DFT results

When Fe1 H2 O2 (P-3m1) is measured, the density is 3.4 g/cm³ (hexagonal, 298 K). HSE06+D3 gives Fe1 H2 O2 (P-3m1) a theoretical smallest direct band-gap energy E_g,dir of 3.06 eV and a theoretical density of 3.67 g cm⁻³.
Experiment gives Te (P3121) a band gap of 0.33 eV (0 K) and a band gap of 0.33 eV. HSE06 predicts that trigonal Te (P3_121) has a theoretical smallest direct band-gap energy E_g,dir of 0.63 eV and a theoretical E_g (with SOC) of 0.38 eV.
r²SCAN predicts that Cr2 F5 (C2/c) has a theoretical smallest direct band-gap energy E_g,dir of 0.77 eV.
HSE06 gives Fe13 O30 Ti7 (P1) a theoretical smallest direct band-gap energy E_g,dir of 0.73 eV.
HSE06 predicts that Ca1 Cs1 N3 O6 (R3) has a theoretical smallest direct band-gap energy E_g,dir of 4.71 eV.
HSE06 gives As1 Ca2 F1 (Pmmn) a theoretical smallest direct band-gap energy E_g,dir of 1.75 eV.
HSE06 gives Ge1 In1 Se3 (P-31m) a theoretical smallest direct band-gap energy E_g,dir of 1.84 eV and a theoretical E_g (with SOC) of 1.38 eV.
HSE06 predicts that Fe2 Hg1 O4 (Fd-3m) has a theoretical smallest direct band-gap energy E_g,dir of 2.45 eV, a theoretical density of 7.38 g cm⁻³ and an energy above the lowest-energy combination of other phases of 59 meV/atom.
HSE06 predicts that δ′-SrSiO3 has a theoretical smallest direct band-gap energy E_g,dir of 6.53 eV.
HSE06 gives P4 S10 (P-1) a theoretical smallest direct band-gap energy E_g,dir of 3.38 eV.
HSE06 gives ordered Mg0.25Zn0.75Se (I-42m) a theoretical smallest direct band-gap energy E_g,dir of 2.62 eV, a theoretical E_g (with SOC) of 2.48 eV, a theoretical density of 4.65 g cm⁻³ and an energy above the lowest-energy combination of other phases of 10 meV/atom.
Measurements on O6 Sr2 Te1 Zn1 (C2/m) find a band gap of 4.14 eV (powder, 298 K, diffuse reflectance). HSE06 gives O6 Sr2 Te1 Zn1 (C2/m) a theoretical smallest direct band-gap energy E_g,dir of 3.46 eV and a theoretical E_g (with SOC) of 3.47 eV.
HSE06 gives Y2ScN3 (P-3m1) a theoretical smallest direct band-gap energy E_g,dir of 1.64 eV and a theoretical E_g (with SOC) of 0.98 eV.
HSE06 predicts that As2 Co1 O6 (P-31m) has a theoretical smallest direct band-gap energy E_g,dir of 4.29 eV, a theoretical density of 5.68 g cm⁻³ and an energy above the lowest-energy combination of other phases of -47 meV/atom.
HSE06 gives Ca1 K2 O6 P2 (C2/m) a theoretical smallest direct band-gap energy E_g,dir of 7.21 eV.
HSE06 gives stannite Cu2BeSnS4 a theoretical smallest direct band-gap energy E_g,dir of 1.16 eV.
r²SCAN+rVV10 predicts that As2 Cd1 K4 (R-3m) has a theoretical smallest direct band-gap energy E_g,dir of 1.05 eV.
HSE06 predicts that Ca1 Ge2 O5 (P-1) has a theoretical smallest direct band-gap energy E_g,dir of 4.65 eV.
When ZnGeAs2 (I-42d) is measured, the band gap is 1.15 eV. HSE06 gives chalcopyrite ZnGeAs2 a theoretical smallest direct band-gap energy E_g,dir of 1.04 eV.
Experiment gives CdSe (P63mc) a band gap of 1.74 eV (300 K). r²SCAN+rVV10 predicts that wurtzite CdSe has a theoretical smallest direct band-gap energy E_g,dir of 1.09 eV.
HSE06 predicts that Ba1 Br3 K1 (R-3) has a theoretical smallest direct band-gap energy E_g,dir of 5.72 eV.
When SrTe (Fm-3m) is measured, the smallest direct gap is 3.6 eV (optical spectroscopy). HSE06 gives rock salt SrTe (Fm-3m) a theoretical smallest direct band-gap energy E_g,dir of 3.26 eV and a theoretical E_g (with SOC) of 2.14 eV.
HSE06 predicts that CdInSbTe (R3m) has a theoretical smallest direct band-gap energy E_g,dir of 0.82 eV and a theoretical E_g (with SOC) of 0.55 eV.
HSE06 gives antifluorite K2O a theoretical smallest direct band-gap energy E_g,dir of 3.66 eV.
HSE06 predicts that LiHoW2O8 (P2/c) (remark: 4f levels left out) has a theoretical smallest direct band-gap energy E_g,dir of 5.21 eV.
HSE06 gives henmilite (Ca2Cu[B(OH)4]2(OH)4) a theoretical smallest direct band-gap energy E_g,dir of 4.41 eV.
HSE06 gives ordered Cd0.5Zn0.5S (P-4m2) a theoretical smallest direct band-gap energy E_g,dir of 2.52 eV, a theoretical density of 4.45 g cm⁻³ and an energy above the lowest-energy combination of other phases of 18 meV/atom.
HSE06 predicts that Ge1 Rb1 (P-43n) has a theoretical smallest direct band-gap energy E_g,dir of 1.59 eV.
HSE06 gives Li2Ca4Si4O13 (P-1) a theoretical smallest direct band-gap energy E_g,dir of 6.10 eV.
HSE06 gives ordered Ga0.5Al0.5Sb (P-4m2) a theoretical smallest direct band-gap energy E_g,dir of 1.26 eV and a theoretical E_g (with SOC) of 0.87 eV.
HSE06 gives Mg6 O8 Si1 (Fm-3m) a theoretical smallest direct band-gap energy E_g,dir of 6.92 eV.
HSE06 gives Ba2 Ca2 O1 P2 (I4/mmm) a theoretical smallest direct band-gap energy E_g,dir of 1.14 eV.